Computed values

cubic gadolinium sesquioxide was studied in PBE, where its magnetization M equals 2.80 Bohr magnetons per atom. Cu2CdTiTe4 in I-42m, #121 ([110] axis strained uniaxially by +0.5%) was studied in PBE, where its average Poisson strain equals -0.177 %. Sr2Tl2NP in Pmmm, #47 (at 2 GPa) was studied in PBEsol, where its calculated E_gap equals 0.00 eV. CaI2 in Pnnm was studied in GW (G0W0 from LDA), where its calculated E_gap equals 5.54 eV. When CaI2 (P-3m1) is measured, the band gap is 6.0 eV. PdPtZn2 in P4/mmm, #123 was studied in PBE, where its formation enthalpy equals -0.53 eV per atom. SnSi3C4 in Cm, #8 was studied in PBEsol, where its cell volume per atom equals 11.6 A^3/atom. Pb2SSe in P4/mmm was studied in BLYP, where its formation enthalpy equals -0.67 eV per atom. TiMoSi2 in P21/m, #11 ([001] axis strained uniaxially by -3.6%) was studied in MACE-MPA-0 (machine-learned potential) (remark: doubtful: it relaxed to a cell whose proportions differ from the given one's by over 8%), where its strain energy Es equals 7.509 meV per atom and its σ_uniaxial (tensile > 0) equals -4.295 GPa. PtPdSi2 in Pmn21, #31 ([100] axis strained uniaxially by -1.2%) was studied in SevenNet-0 (machine-learned potential), where its cell volume per atom equals 15.2 A^3/atom. Within PBE, RuNiCu in I4mm, #107 ([100] axis strained uniaxially by +0.5%) is found to have a unit-cell parameter c of 11.03 Å, a calculated density of 9.999 g cm⁻³, an average nearest-neighbor distance of 2.546 Å, a minimum first-shell coordination distance d_min of Cu of 2.565 Å, a maximum first-shell bond length around copper of 2.690 Å and an average Poisson strain of -0.182 %. Within PBEsol, cubic lead(II) titanate is found to have a G_VRH of 98.79 GPa, an isotropic Young's modulus in the Voigt–Reuss–Hill (VRH) scheme of 252.8 GPa, a C11 of 321.4 GPa, a C12 of 126.2 GPa and a C44 of 99.60 GPa. Experiment gives it a C11 of 234 GPa (cubic paraelectric, 783 K) and a C44 of 62 GPa (cubic paraelectric, 783 K). Experiment gives PbTiO3 (P4mm) a Young's modulus of 81 GPa (298 K). Within r2SCAN, ZrMoGeSi3 in Amm2, #38 ([100] axis strained uniaxially by -2.25%) is found to have a density of states within about 0.2 eV of the Fermi energy of 0.361 states/eV per atom. Ag3Zn3AlSn in Pm, #6 (in the unit cell of Ag3Zn3InSn) was studied in LDA (remark: doubtful), where its density of states within about 0.2 eV of the Fermi energy equals 0.312 states/eV per atom. Within PBEsol, NaGaTe2 in I4/mcm, #140 is found to have a calculated density of 5.228 g cm⁻³, an average nearest-neighbor distance of 2.832 Å, a lattice constant a of 8.093 Å, a unit-cell parameter c of 6.749 Å and a mean bond length between the Ga site and its 4 nearest neighbours of 2.651 Å. In experiments on it, a = 8.22 Å. TiZrO4 in R-3m, #166 was studied in r2SCAN (remark: doubtful: it includes the strain energy of another functional's geometry), where its formation enthalpy equals -3.37 eV per atom. When TiZrO4 (Pbcn) is measured, the formation enthalpy is -2024.1 kJ/mol (298 K). ZnTa2O6 (zinc tantalate) in P42/mnm, #136 (uniaxial strain ∥ [110]: -2.4%, transverse dimensions constant) was studied in PET-OMat-S (machine-learned potential), where its strain energy Es equals 7.918 meV per atom and its σ_uniaxial (tensile > 0) equals -9.198 GPa. Within AM05, Ti4GeSi in P-6m2 (remark: doubtful: it includes the strain energy of another functional's geometry) is found to have a formation enthalpy of -0.67 eV per atom. Within MACE-MPA-0 (machine-learned potential), InGaScAlO6 in Cm, #8 (under biaxial strain of -1.5% in the (001) plane) is found to have a strain energy Es of 5.020 meV per atom and an average of the two in-plane principal stresses (tension taken as positive) of -4.475 GPa. Within HSE06@PBE, LaLuY2O6 in P3m1, #156 ((0001)-plane biaxial strain: -2.25%, cell clamped out of plane) is found to have a calculated E_gap of 5.91 eV. Ni2Ag2F7 in C2/m was studied in PBE+U, where its cell volume per atom equals 13.1 A^3/atom. Within PBEsol, LaH2F in P6/mmm, #191 (uniaxial strain ∥ [11-20]: -3%, transverse dimensions constant) is found to have an average nearest-neighbor distance of 2.312 Å, a minimum first-shell coordination distance d_min of F of 2.307 Å and a maximum first-shell bond length around fluorine of 2.307 Å. GeSiO4 in I41md, #109 was studied in GW (G0W0 from PBE), where its calculated E_gap equals 5.06 eV. PbSiCl6 in C2 (+2.4% uniaxial strain along [100]) was studied in LAK, where its effective mass of electrons equals 1.59 m_e. Within PBE+U, KMnSnF7 in Cmcm, #63 is found to have a lattice constant a of 6.697 Å, a unit-cell parameter b of 10.96 Å and a unit-cell parameter c of 8.300 Å.